{"formula": "Sc8Ag4Ga3Sn", "sg": "Pm-3m", "case": "pH: 0", "xc": "a Pourbaix diagram (r2SCAN, with tabulated energies of ions and oxides)", "driving force to decompose in water at pH 0 and 0.4 V [eV per atom]": 4.05, "share of its atoms other than O and H that dissolve or leave as gas at pH 0 and 0.4 V [%]": 69, "volume of the solids with oxygen that it turns into at pH 0 and 0.4 V, over its own": 0.1}